Simulation summary

CoGaGe (Pnma) by r2SCAN → a-axis lattice constant 7.773 Å, cell parameter along the b axis 3.971 Å, lattice parameter c 5.581 Å
MnNb5 (P4/mmm) by r2SCAN → a-axis lattice constant 3.197 Å, lattice parameter c 9.827 Å
InMgSrBa (F-43m) by r2SCAN → a-axis lattice constant 8.412 Å, ρ 4.063 g/cm^3, avg. NN distance rNN 3.642 Å, shortest interatomic distance 3.642 Å
LaAuS2 (Pbcm), P substituting for S (5-fold site), 1 in 16 by r2SCAN → a-axis lattice constant 6.263 Å, cell parameter along the b axis 7.450 Å, lattice parameter c 7.922 Å, ⟨dNN⟩ at the dopant site 2.482 Å, relative change in mean atomic volume 0.225 %
GaAgSc2 (P4/mmm), point defect Ge(Ga), 1 in 8 by r2SCAN → a-axis lattice constant 3.332 Å, lattice parameter c 6.955 Å, average distance from the dopant site to its 8 nearest neighbors 2.884 Å, relative change in mean atomic volume -0.064 %
tetragonal magnesium orthotitanate, vanadium substituting for Mg (6-fold site), 1 in 8 by HSE06 → a-axis lattice constant 5.978 Å, lattice parameter c 8.389 Å, average distance from the dopant site to its 6 nearest neighbors 2.105 Å, relative change in mean atomic volume 0.280 %
Ni3Pt4Hf (C2/m), point defect Al(Ni) (next to 4 Ni and 8 Pt), 1 in 12 by r2SCAN → a-axis lattice constant 5.533 Å, cell parameter along the b axis 5.534 Å, lattice parameter c 7.930 Å, average distance from the dopant site to its 12 nearest neighbors 2.698 Å, relative change in mean atomic volume 0.458 %
Cr2As (P4/nmm) by PBEsol (remark: doubtful) → a-axis lattice constant 3.499 Å, lattice parameter c 6.222 Å, ρ 7.801 g/cm^3, avg. NN distance rNN 2.426 Å, shortest interatomic distance 2.402 Å; vs experimental value: a = 3.62, c = 6.346 Å (Cu2Sb type, X-ray diffraction), density 7.04 g/cm³
NbAgCs2Se4 (Fddd) by r2SCAN → a-axis lattice constant 6.138 Å, cell parameter along the b axis 14.73 Å, lattice parameter c 25.60 Å; vs experimental value: a = 6.11, b = 14.473, c = 25.25 Å (diffraction, on the paper's own axes)
La2BaTe4 (Cmcm), point defect Sb(Te) (next to 2 Ba and 2 La), 1 in 16 by HSE06 → a-axis lattice constant 4.635 Å, cell parameter along the b axis 15.21 Å, lattice parameter c 15.84 Å, average distance from the dopant site to its 4 nearest neighbors 3.376 Å, relative change in mean atomic volume 0.338 %
SrMgSc2Au4 (R-3m) by r2SCAN → a-axis lattice constant 4.697 Å, lattice parameter c 27.50 Å
TiTaSi2, (11-20) film, about 7 Å thick ({110} on the underlying cubic axes) by PBEsol → a-axis lattice constant 6.178 Å, cell parameter along the b axis 6.250 Å, avg. NN distance rNN 2.488 Å, separation of the outermost nuclei along the surface normal 5.902 Å
TiLiCsF6 (P312) by HSE06 → a-axis lattice constant 5.309 Å, lattice parameter c 6.465 Å, ρ 3.175 g/cm^3, avg. NN distance rNN 2.018 Å, shortest interatomic distance 1.874 Å
AlGaAsSb (R3m) by r2SCAN → a-axis lattice constant 4.187 Å, lattice parameter c 41.01 Å
CV2 (P-3m1), Se substituting for C, 1 in 9 by r2SCAN → a-axis lattice constant 2.936 Å, lattice parameter c 4.536 Å, average distance from the dopant site to its 6 nearest neighbors 2.254 Å, relative change in mean atomic volume 4.997 %
InAu2Zr3 (P4/mmm) by r2SCAN → a-axis lattice constant 3.129 Å, lattice parameter c 12.45 Å, ρ 10.66 g/cm^3, avg. NN distance rNN 3.001 Å, shortest interatomic distance 2.972 Å